Li4Ga3H12(BH4) [Cm, monoclinic] by derived from the RPA on formation and cohesion (on PBEsol's orbitals) => RPA formation energy per H atom -0.24 eV
RbVI3 [P6_3/mmc, hexagonal] by HSE06 => calculated smallest direct gap 3.70 eV
CrVO3 [R-3, rhombohedral] by r²SCAN+U => V/N 9.9 Å^3/atom
CdZnPN3 [P21] by HSEsol => enthalpy of formation -0.40 eV atom⁻¹
phospham [P2_12_12_1, orthorhombic] by PBEsol => V/N 9.6 Å^3/atom
spinel manganese ferrite, transition: Curie by r²SCAN linear response, Monte Carlo => Curie point from linear-response theory 835 K [experimental value: Curie temperature = 560 K (spinel)]
CsTlSe2 [I4/mcm] by r²SCAN+rVV10 => ρ 6.15 g cm⁻³, formation energy with respect to competing phases 11 meV atom⁻¹, cohesion energy 2.97 eV atom⁻¹
NaCu2F6 [C2/c, monoclinic] by r2SCAN => V/N 11.1 Å^3/atom
Ba2ZnP2 [Ibam] by r2SCAN => calculated E_gap 0.93 eV
FeRuF6 [R-3, rhombohedral] by r²SCAN+rVV10 => net magnetic moment μ 0.00 μB per atom
Ag2BaSnSe4 [I222, orthorhombic] by r²SCAN+rVV10 => bulk modulus B 37 GPa
HoAsSe [Pnma, orthorhombic] by r2SCAN => enthalpy of formation -1.65 eV atom⁻¹
MgCu5Al2 [P4/mmm] by PBE => bulk modulus B 109 GPa
Zr3Te4I4 [P3m1, trigonal] by r²SCAN+D4 => exfoliation energy 13.0 meV/Å²
KAsO3 [Pbcm] by r2SCAN => V/N 15.1 Å^3/atom [experimental value: KAsO3 (P21/c): volume = 17.39 Å³/atom (300 K, diffraction)]
BaCoF6 [R-3m, rhombohedral] by r²SCAN+U => enthalpy of formation -2.80 eV atom⁻¹
MnSnO4 [I41md] by r²SCAN+rVV10 => site magnetic moment (max.) 2.46 Bohr magnetons, magnetisation μ0M 0.00 T, energy of the lowest non-ferromagnetic order relative to the ferromagnetic state -17 meV per magnetic atom
C15 ZrMo2 [Fd-3m] by PBE => bulk modulus B 189 GPa [experimental value: bulk modulus = 200.4 GPa (longitudinal and transverse sound velocities)]
Co2Ta4O13 [C2/m, monoclinic] by r²SCAN+U => calculated E_gap 1.63 eV
LiCaSb [F-43m] by r2SCAN => ρ 3.78 g cm⁻³, formation energy with respect to competing phases 175 meV atom⁻¹, cohesion energy 3.01 eV atom⁻¹
SrGeV2O8 [C2/m] by r2SCAN => calculated E_gap 3.43 eV
hafnium oxysulfide [P2_13, cubic] by r2SCAN => bulk modulus B 151 GPa
SiAs2S5 [C2, monoclinic] by r2SCAN => V/N 30.1 Å^3/atom
ThCo2Sn2 [P4/nmm] by r2SCAN => modulus of rigidity (G) 31 GPa, modulus of elasticity 84 GPa
Rb2AgScCl6 [Fm-3m] by r²SCAN+rVV10 => V/N 27.1 Å^3/atom
CsMn3O6 [C2/m, monoclinic] by r²SCAN+U+rVV10 => enthalpy of formation -1.96 eV atom⁻¹
Sc5Pt2In4 [Pbam, orthorhombic] by r2SCAN => enthalpy of formation -0.90 eV atom⁻¹
NaAlSiS4 [I-4, tetragonal] by the Bethe-Salpeter equation (on r²SCAN's bands) => lowest singlet exciton binding energy from the Bethe–Salpeter equation 1.042 eV, splitting between the lowest singlet and the lowest bright exciton 0.000 meV, total oscillator strength of the lowest bright exciton 0.41 per nm³, polarization-maximized oscillator strength of the lowest bright excitonic transition 0.6 per nm³, exciton singlet–triplet splitting 361.8 meV
LaFeI3Cl3 [R3, rhombohedral] by r²SCAN+rVV10 => V/N 33.6 Å^3/atom
YbBeO2 [I-42d, tetragonal] by HSE06 => calculated E_gap 3.06 eV
YGa2 [I4_1/amd, tetragonal] by r2SCAN => net magnetic moment μ 0.00 μB per atom
AgAuBr4 [P2_1/c, monoclinic] by rev-vdW-DF2 => V/N 27.7 Å^3/atom